Crystal	Symmetry	Case	Method	Result	experiment
FeB-type TiSi	Pnma	-	GGA-PBEsol	lattice constant a 6.461 Å; lattice constant b 3.625 Å; lattice constant c 4.967 Å; density 4.336 g/cm³; mean distance to the nearest neighbour 2.470 Å; shortest distance between two atoms 2.394 Å	a = 6.55, b = 3.64, c = 4.99 Å (published cell of synthetic TiSi, on the paper's own axes), density 4.21 g/cm³ (X-ray)
ordered Sn₀.₂₅Ge₀.₃₇₅Si₀.₃₇₅	Cm, #8	As(Sn) center (next to 2 Ge, 1 Si and 1 Sn), dopant: As, 12.5%	GGA-PBEsol	lattice constant a 13.44 Å; lattice constant b 4.069 Å; lattice constant c 7.138 Å; mean distance from the doped site to its 4 nearest neighbours 2.563 Å; change in volume per atom -0.728 %	-
L12 MnPt₃	-	Ag(Mn) center, substituted fraction x = 1/8	GGA-PBE	lattice constant a 3.933 Å; mean distance from the doped site to its 12 nearest neighbours 2.821 Å; change in volume per atom 0.561 %	-
Ge₂Sb₂Se₅	P-3m1, #164	-	rev-vdW-DF2	lattice constant a 4.027 Å; lattice constant c 16.12 Å; density 5.749 g/cm³; mean distance to the nearest neighbour 2.812 Å; mean spacing of the layers 16.12 Å	-
In2AlP2As	P3m1	Mg substituting for Al, 1 in 4	GGA-PBE	lattice constant a 4.150 Å; lattice constant c 10.29 Å; mean distance from the doped site to its 4 nearest neighbours 2.558 Å; change in volume per atom 1.029 %	-
YCBr	C2/m, #12	-	PBE+D3(BJ)	lattice constant a 6.922 Å; lattice constant b 3.741 Å; lattice constant c 9.887 Å; density 4.760 g/cm³; mean distance to the nearest neighbour 2.172 Å; β of the conventional cell 99.78 °	a = 6.953 Å (on the paper's own axes)
A15 Ta₃Sb	-	Sn(Sb) center, substituted fraction x = 1/8	GGA-PBE	lattice constant a 5.302 Å; mean distance from the doped site to its 12 nearest neighbours 2.969 Å; change in volume per atom 0.137 %	-
beryllium iodide	C2/c, #15	Cu(Be) center, substituted fraction x = 1/10	PBE+D3(BJ)	lattice constant a 8.488 Å; lattice constant b 11.09 Å; lattice constant c 5.972 Å; mean distance from the doped site to its 4 nearest neighbours 2.585 Å; change in volume per atom -0.125 %	-
OsAgS₃	R3c, #161	Ir(Os) center, substituted fraction x = 1/6	GGA-PBE	lattice constant a 6.287 Å; lattice constant c 15.98 Å; mean distance from the doped site to its 6 nearest neighbours 2.425 Å; change in volume per atom 0.189 %	-
GaAlAsSb	P3m1, #156	-	LDA	lattice constant a 4.120 Å; lattice constant c 6.801 Å; density 4.873 g/cm³; mean distance to the nearest neighbour 2.491 Å; shortest distance between two atoms 2.454 Å	-
Ta2O5	Cmmm	W substituting for Ta, 25% W	GGA-PBEsol	lattice constant a 3.837 Å; lattice constant b 12.95 Å; lattice constant c 3.846 Å; mean distance from the doped site to its 6 nearest neighbours 1.963 Å; change in volume per atom -1.093 %	-
aluminum	-	Cd(Al) center, substituted fraction x = 1/27	r²SCAN	lattice constant a 4.015 Å; mean distance from the doped site to its 12 nearest neighbours 2.874 Å; change in volume per atom 1.601 %	-
Ga₃PAs₂	Cm, #8	S(As) center (site 1 of 4), substituted fraction x = 1/8	GGA-PBEsol	lattice constant a 20.50 Å; lattice constant b 3.954 Å; lattice constant c 6.854 Å; mean distance from the doped site to its 4 nearest neighbours 2.466 Å; change in volume per atom 0.287 %	-
Ga₄Te₂SeS	P3m1, #156	-	PBE+D3(BJ)	lattice constant a 3.898 Å; lattice constant c 16.13 Å	-
willemite-II silicon nitride	-	Bi(Si) center, substituted fraction x = 1/12	GGA-PBEsol	lattice constant a 6.588 Å; mean distance from the doped site to its 4 nearest neighbours 2.165 Å; change in volume per atom 6.190 %	-
Ga₂HfMoO₈	Cm, #8	-	r²SCAN	lattice constant a 12.59 Å; lattice constant b 3.825 Å; lattice constant c 6.597 Å; density 5.940 g/cm³; mean distance to the nearest neighbour 1.870 Å; β of the conventional cell 107.5 °	-
ordered In₀.₅Ga₀.₅N	P3m1, #156	-	GGA-PBEsol	lattice constant a 3.354 Å; lattice constant c 5.500 Å	-
In2AlAs3	Imm2	-	GGA-PBEsol	lattice constant a 4.204 Å; lattice constant b 12.59 Å; lattice constant c 5.935 Å; density 5.088 g/cm³; mean distance to the nearest neighbour 2.515 Å; shortest distance between two atoms 2.455 Å	-
HfTi6N7	I4/mmm	S substituting for N (site 3 of 4), 14.3% S	r²SCAN	lattice constant a 3.049 Å; lattice constant c 33.03 Å; mean distance from the doped site to its 6 nearest neighbours 2.592 Å; change in volume per atom 10.95 %	-
delafossite copper indium oxide	-	-	GGA-PBE	lattice constant a 3.360 Å; lattice constant c 17.52 Å; density 6.117 g/cm³; mean distance to the nearest neighbour 1.942 Å; shortest distance between two atoms 1.852 Å	a = 3.29, c = 17.39 Å (3-layer polytype, powder)
ZrMo₃Te₈	Pm, #6	-	rVV10	lattice constant a 6.652 Å; lattice constant b 3.585 Å; lattice constant c 13.73 Å	-
nickel disilicide	R-3m, #166	Sb(Si) center, doped with 12.5% antimony and biaxially strained by -2% in the (111) plane	GGA-PBE	lattice constant a 3.772 Å; lattice constant c 10.34 Å; mean distance from the doped site to its 10 nearest neighbours 2.678 Å; change in volume per atom 7.730 %	-
nickel cobalt sulfide	Fd-3m, #227	-	GGA-PBEsol	lattice constant a 9.196 Å; density 5.206 g/cm³; mean distance to the nearest neighbour 2.159 Å; mean distance from Ni to its 4 nearest neighbours 2.136 Å	a = 9.387 Å (X-ray powder diffraction)
ordered Ni₂Ge₀.₅Si₀.₅	Pmn2₁, #31	-	GGA-PBEsol	lattice constant a 3.744 Å; lattice constant b 4.996 Å; lattice constant c 7.091 Å; density 8.401 g/cm³; mean distance to the nearest neighbour 2.326 Å; shortest distance between two atoms 2.301 Å	-
VTiCN	R3m, #160	O(N) center, dopant: O, 14.3%	GGA-PBEsol	lattice constant a 2.949 Å; lattice constant c 14.53 Å; mean distance from the doped site to its 6 nearest neighbours 2.182 Å; change in volume per atom 0.503 %	-
tetragonal perovskite strontium zirconate	-	-	GGA-PBE	lattice constant a 5.810 Å; lattice constant c 8.396 Å; density 5.317 g/cm³; mean distance to the nearest neighbour 2.208 Å; mean distance from Zr to its 6 nearest neighbours 2.105 Å	a = 5.85, c = 8.295 Å (tetragonal, high-temperature form, above 900 C), density 5.3 g/cm³ (tetragonal perovskite, 1173 K, theoretical density)
LaRu₂Si₂	I4/mmm, #139	-	GGA-PBEsol	lattice constant a 4.196 Å; lattice constant c 9.858 Å	a = 4.22, c = 9.951 Å (diffraction)
Hf₃NbC₄	R-3m, #166	-	GGA-PBE	lattice constant a 3.257 Å; lattice constant c 31.93 Å; density 11.49 g/cm³; mean distance to the nearest neighbour 2.294 Å; shortest distance between two atoms 2.269 Å	-
Cu₃Sn	P6₃/mmc, #194	Zn(Sn) center, substituted fraction x = 1/6	r²SCAN	lattice constant a 5.447 Å; lattice constant c 4.276 Å; mean distance from the doped site to its 12 nearest neighbours 2.637 Å; change in volume per atom -2.431 %	-
MgZnGa₄O₈	F-43m, #216	-	GGA-PBEsol	lattice constant a 8.358 Å	-
A15 V₃Ge	Pm-3n, #223	As(Ge) center, dopant: As, 25%	GGA-PBEsol	lattice constant a 4.697 Å; mean distance from the doped site to its 12 nearest neighbours 2.614 Å; change in volume per atom -0.383 %	-
ferroelectric lithium tantalate	R3c, #161	-	GGA-PBE	lattice constant a 5.191 Å; lattice constant c 13.91 Å; density 7.239 g/cm³; mean distance to the nearest neighbour 1.956 Å; shortest distance between two atoms 1.930 Å	a = 5.153, c = 13.78 Å (rhombohedral perovskite), density 7.45 g/cm³ (3m, single crystal)